{"compound": "MgCdS2", "space_group": "Pmmn", "method": "DFT-PBEsol", "calculated max. energy gap near EF [eV]": 1.159, "calculated E_LUMO − E_HOMO [eV]": 1.159}
{"compound": "monoclinic MgCd5SeTe5", "space_group": "Pm, No. 6", "system": "neutral vacant Te site (Vac_Te) (site 1 of 5), 24-atom cell", "method": "DFT-PBEsol", "calculated max. energy gap near EF [eV]": 0.902, "calculated E_LUMO − E_HOMO [eV]": 0.902}
{"compound": "ZnTe", "space_group": "Pmmn", "system": "Ga substituting for Zn (site 1 of 2), 1 in 12", "method": "DFT-r2SCAN", "calculated max. energy gap near EF [eV]": 1.031, "calculated E_LUMO − E_HOMO [eV]": 0.000, "experimental value": "undoped ZnTe (F-43m): band gap = 2.3 eV (300 K)"}
{"compound": "monoclinic K2CdN12", "space_group": "C2/m, No. 12", "system": "neutral O interstitial (O_i), 45-atom cell", "method": "vdW-DF2", "calculated max. energy gap near EF [eV]": 2.089, "calculated E_LUMO − E_HOMO [eV]": 0.446}
{"compound": "tetragonal In4P2AsSb", "space_group": "I-42m, No. 121", "method": "DFT-HSE06", "calculated max. energy gap near EF [eV]": 0.628, "calculated E_LUMO − E_HOMO [eV]": 0.628}
{"compound": "trigonal ZrSn4S7Se3", "space_group": "P3m1, No. 156", "system": "neutral native S interstitial (S_i), 45-atom cell", "method": "r²SCAN0", "calculated max. energy gap near EF [eV]": 2.112, "calculated E_LUMO − E_HOMO [eV]": 2.112}
{"compound": "YAlO3 perovskite", "system": "substitutional As on the Al site (As_Al), 1 in 8", "method": "AM05", "calculated max. energy gap near EF [eV]": 3.600, "calculated E_LUMO − E_HOMO [eV]": 3.600}
{"compound": "monoclinic H2FePO5", "space_group": "C2/c, No. 15", "system": "substitutional N on the O site (N_O) (next to 2 H), 10% N", "method": "GW (G₀W₀@r²SCAN)", "remark": "not the ground state", "calculated max. energy gap near EF [eV]": 1.225, "calculated E_LUMO − E_HOMO [eV]": 1.225}
{"compound": "Cd5ZnSe4Te2", "space_group": "Cm", "system": "neutral Se vacancy (site 3 of 4), 36-atom cell", "method": "DFT-HSE06", "calculated max. energy gap near EF [eV]": 1.721, "calculated E_LUMO − E_HOMO [eV]": 1.721}
{"compound": "rhombohedral In13ReSe14", "space_group": "R3, No. 146", "method": "HISS", "calculated max. energy gap near EF [eV]": 1.543, "calculated E_LUMO − E_HOMO [eV]": 1.543}
{"compound": "LiScNiSi", "space_group": "F-43m", "system": "P substituting for Si, 1 in 8", "method": "DFT-HSE06", "calculated max. energy gap near EF [eV]": 0.830, "calculated E_LUMO − E_HOMO [eV]": 0.000}
{"compound": "Cs2LiBi", "space_group": "Cmcm", "system": "Sn substituting for Bi, 1 in 8", "method": "evGW0@r²SCAN", "remark": "doubtful: the step to a band edge, which was taken from another method's bands, may not hold here", "calculated max. energy gap near EF [eV]": 0.818, "calculated E_LUMO − E_HOMO [eV]": 0.818}
{"compound": "tetragonal ZrTiPt2Si2", "space_group": "P-4m2, No. 115", "system": "substitutional N on the Si site (N_Si) (site 2 of 2), 1 in 8", "method": "DFT-HSE06", "calculated max. energy gap near EF [eV]": 0.252, "calculated E_LUMO − E_HOMO [eV]": 0.000}
{"compound": "AlSb", "space_group": "F-43m", "system": "Bi substituting for Al, 1 in 27", "method": "DFT-HSE06", "calculated max. energy gap near EF [eV]": 0.766, "calculated E_LUMO − E_HOMO [eV]": 0.766, "experimental value": "undoped AlSb (F-43m): band gap = 1.6 eV (300 K)"}
{"compound": "calcite CaCO3", "space_group": "R-3c", "system": "S substituting for O, 1 in 24", "method": "SCAN", "calculated max. energy gap near EF [eV]": 4.619, "calculated E_LUMO − E_HOMO [eV]": 4.619}
{"compound": "ZnV2O4", "space_group": "R3m", "system": "neutral O vacancy (site 4 of 4), 28-atom cell", "method": "DFT-HSE06", "calculated max. energy gap near EF [eV]": 1.947, "calculated E_LUMO − E_HOMO [eV]": 1.947, "M_tot per cell [μB]": 16, "largest single-site spin moment (m_max) [μB]": 1.940}
{"compound": "monoclinic In3AlP3Sb", "space_group": "Cm, No. 8", "system": "neutral P-on-Al antisite (P_Al), 32-atom cell", "method": "DFT-HSE06", "calculated max. energy gap near EF [eV]": 0.376, "calculated E_LUMO − E_HOMO [eV]": 0.376}
{"compound": "LiAgAl2Se4", "space_group": "I-4", "system": "neutral Al vacancy (site 2 of 2), 32-atom cell", "method": "DD-PBE0", "remark": "doubtful: the run may have ended in a false, metastable or unconverged electronic or spin state", "calculated max. energy gap near EF [eV]": 2.505, "calculated E_LUMO − E_HOMO [eV]": 0.000, "M_tot per cell [μB]": 1, "largest single-site spin moment (m_max) [μB]": 0.114}
{"compound": "rhombohedral MgNi4O8", "space_group": "R-3m, No. 166", "method": "ωB97X", "remark": "not the ground state", "calculated max. energy gap near EF [eV]": 6.742, "calculated E_LUMO − E_HOMO [eV]": 6.742, "largest single-site spin moment (m_max) [μB]": 1.711}
{"compound": "chalcopyrite AgAlTe2", "system": "substitutional Lu on the Ag site (Lu_Ag), 1 in 10", "method": "AM05", "remark": "doubtful: the moment doesn't fit the electron count, so bands are partly filled on this k-mesh", "calculated max. energy gap near EF [eV]": 1.123, "calculated E_LUMO − E_HOMO [eV]": 0.000, "experimental value": "undoped AgAlTe2 (I-42d): band gap = 2.3 eV"}
{"compound": "rhombohedral In3Ga2Al2P7", "space_group": "R3m, No. 160", "system": "neutral In-on-Ga antisite (In_Ga) (site 2 of 2), 42-atom cell", "method": "AM05", "calculated max. energy gap near EF [eV]": 0.988, "calculated E_LUMO − E_HOMO [eV]": 0.988}
{"compound": "orthorhombic K7NbAs4", "space_group": "Pmn2_1, No. 31", "method": "DFT (LDA)", "calculated max. energy gap near EF [eV]": 1.018, "calculated E_LUMO − E_HOMO [eV]": 1.018, "experimental value": "band gap = 1.8 eV"}
{"compound": "monoclinic LuBiO4", "space_group": "C2/c, No. 15", "system": "neutral vacant Lu site (Vac_Lu), 24-atom cell", "method": "DFT-PBEsol", "remark": "doubtful: the cell isn't fully relaxed", "calculated max. energy gap near EF [eV]": 0.261, "calculated E_LUMO − E_HOMO [eV]": 0.000}
{"compound": "monoclinic PbSn4Te5", "space_group": "C2/m, No. 12", "system": "neutral vacant Sn site (Vac_Sn) (site 1 of 2), 30-atom cell", "method": "DFT-HSE06", "calculated max. energy gap near EF [eV]": 0.597, "calculated E_LUMO − E_HOMO [eV]": 0.000}